Calculations on hcp Cd (P63/mmc) (+2% biaxial strain in the (0001) plane) with MACE-MPA-0 (machine-learned potential) yield a strain energy per atom of 1.969 meV/atom and a mean in-plane stress σ∥ (positive = tensile) of 0.371 GPa.

Calculations on Cu12Sn3Sb (Pmm2) (-1.5% biaxial strain in the (001) plane) with r²SCAN yield a longest center-to-vertex distance in the Cu coordination polyhedron of 3.125 Å and an εzz (z normal to the (001) plane) of 2.055 %.

With PBEsol, we obtain for LaInV2O8 (I-4m2) (on the lattice of LaYV2O8) an electron effective mass of 1.41 m_0.

Calculations on Ga3AlO6 (#8) with PBEsol yield a shortest bond length from Al to its first coordination sphere of 1.780 Å and a longest center-to-vertex distance in the Al coordination polyhedron of 1.810 Å.

With MACE-MPA-0 (machine-learned potential), we obtain for Nb3WPt4Si4 (#6) a volume per atom of 15.0 Å³/atom.

With PBE, we obtain for MgW (Cmmm) a density of electronic states g(E) within roughly 0.2 eV on either side of the Fermi level of 0.550 states/eV per atom and an average band velocity magnitude at EF of 5.152 10⁵ m/s.

Calculations on FeNiSi2 (#4) (+3% uniaxial strain along [100], other dimensions held) with SevenNet-0 (machine-learned potential) yield a strain energy per atom of 7.202 meV/atom and a σ_uniaxial (tensile > 0) of 6.509 GPa.

With GFN1-xTB (tight binding), we obtain for SnGe (#51) (+0.8% uniaxial strain along [100]) a strain energy per atom of 0.384 meV/atom and a σ_uniaxial (tensile > 0) of 0.301 GPa.

Calculations on Mg2ZnO3 (Immm) with r²SCAN yield a calculated band-gap energy of 3.37 eV.

With PBE, we obtain for HfZrGe2O8 (#82) (at 5 GPa) a cell length a of 4.882 Å, a unit cell dimension c of 10.54 Å, a ρ of 7.182 g/cm³, a ⟨dNN⟩ of 1.853 Å, a shortest bond length from Ge to its first coordination sphere of 1.795 Å and a longest center-to-vertex distance in the Ge coordination polyhedron of 1.797 Å.

Calculations on Mn2Pt2GaBi (#160) (no spin) with PBEsol yield a density of electronic states g(E) within roughly 0.4 eV on either side of the Fermi level of 1.949 states/eV per atom.

Calculations on rutile ZnF2 (P42/mnm) with PBEsol yield a bulk modulus of 113 GPa. When it is measured, the bulk modulus is 110.54 GPa (rutile, 298 K, adiabatic, Hill average of single-crystal constants, ultrasonic pulse).

Calculations on HfWN2 (P-6m2) with SevenNet-0 (machine-learned potential) (remark: without LO-TO splitting) yield a top zone-centre optical mode of 725 cm-1.

With HSEsol, we obtain for SnZnO2 (#99) (at 2 GPa) a calculated band-gap energy of 1.64 eV.

With PET-MAD-S 1.6 (machine-learned potential), we obtain for an atomically thin sheet of ZnHgBr4 (+3.6% biaxial strain in its plane) (remark: without LO-TO splitting) a top zone-centre optical mode of 167 cm-1.

With SCAN, we obtain for RuMo (R-3m) (remark: doubtful: it includes the strain energy of another functional's geometry) a heat of formation of 0.19 eV per atom.

With PBEsol, we obtain for SiGe2N4 (#11) a shortest bond length from Ge to its first coordination sphere of 1.825 Å and a longest center-to-vertex distance in the Ge coordination polyhedron of 1.856 Å.

With PBEsol, we obtain for Rb2RuHgF6 (#225) a volume per atom of 20.9 Å³/atom.

With PET-OMat-S+D3(BJ) (machine-learned potential), we obtain for GaTaC2 (#186) a lowest zone-centre optic mode frequency (negative when imaginary) of 49.65 cm-1.

Calculations on Fe4CoPt2Ni (Cm) (-2.25% biaxial strain in the (001) plane) with optB88-vdW yield a density of electronic states g(E) within roughly 0.2 eV on either side of the Fermi level of 0.870 states/eV per atom, a spin polarization around the Fermi energy of -25.97 % and a maximum site-projected spin moment of 2.636 Bohr magnetons.

With PBE, we obtain for Sc2LuAlO6 (#187) a calculated direct band gap of 3.676 eV.

Calculations on Sr2SnTiO6 (P4/mmm) (at 3 GPa) with PBEsol+U yield a volume per atom of 12.6 Å³/atom.

With r²SCAN, we obtain for wurtzite LiBr an isotropic shear modulus μ (Hill approximation) of 7.02 GPa, an E_VRH of 18.92 GPa, a ΔE relative to the B1 phase of -0.72 meV/atom, a polycrystalline Poisson's ratio ν (Hill average) of 0.348 and a polycrystalline P-wave velocity of 3.255 km s⁻¹. When LiBr (Fm-3m) is measured, the Poisson's ratio is 0.256 (298 K, isotropic value quoted from compiled elastic data) and the longitudinal speed of sound is 3.62 km/s (at 298 K). When LiBr (NaCl structure, Fm-3m) is measured, the Young's modulus is 37.67 GPa (polycrystal, 298 K, Voigt-Reuss-Hill average of single-crystal constants, from single-crystal elastic constants). When LiBr (rock salt, Fm-3m) is measured, the shear modulus is 14.7 GPa (300 K, Hill average of single-crystal elastic constants, ultrasonic pulse).

Calculations on CSiO4 (#216) with PBEsol yield a polycrystalline Poisson's ratio ν (Hill average) of 0.337, a polycrystalline P-wave velocity of 11.37 km s⁻¹, a polycrystalline shear wave velocity of 5.642 km s⁻¹ and a Debye temperature from elastic constants of 791.9 K.

With PET-OMat-S+D3(BJ) (machine-learned potential), we obtain for In3GaSe4 (#156) a bulk modulus of 28 GPa.

With r²SCAN, we obtain for LiGaC (#216) an electron effective mass of 0.29 m_0.

With PBE, we obtain for CsLiZnF4 (P4/mmm) a direction-averaged hole mass mh (harmonic mean) of 1.808 m_0.

Calculations on Tb4IrNi6Ge6 (#229) with PBE yield a heat of formation of -0.68 eV per atom.

Calculations on Pb2CaTa3O9 (#123) with PBEsol yield a cell length a of 4.023 Å, a unit cell dimension c of 12.08 Å, a ρ of 9.698 g/cm³, a ⟨dNN⟩ of 2.162 Å, a shortest bond length from O to its first coordination sphere of 1.972 Å and a longest center-to-vertex distance in the O coordination polyhedron of 2.043 Å.

With PBE, we obtain for NaCl-type CdS (remark: without LO-TO splitting) a top zone-centre optical mode of 120 cm-1. When CdS (F-43m) is measured, the highest zone-centre phonon is 246 cm⁻¹ (film, 4.1 nm, 100 K, in situ resonant Raman).

Calculations on Si2NbTa2C5 (Imm2) with r²SCAN yield a density of electronic states g(E) within roughly 0.2 eV on either side of the Fermi level of 0.189 states/eV per atom.

Calculations on Hg2ZnTe3 (#119) with PBE (remark: doubtful) yield an isotropic shear modulus μ (Hill approximation) of 14.34 GPa, an E_VRH of 38.20 GPa, an elastic stiffness constant C11 of 57.44 GPa, an elastic stiffness constant C12 of 24.27 GPa, an elastic stiffness constant C13 of 31.65 GPa and an elastic stiffness constant C33 of 50.75 GPa.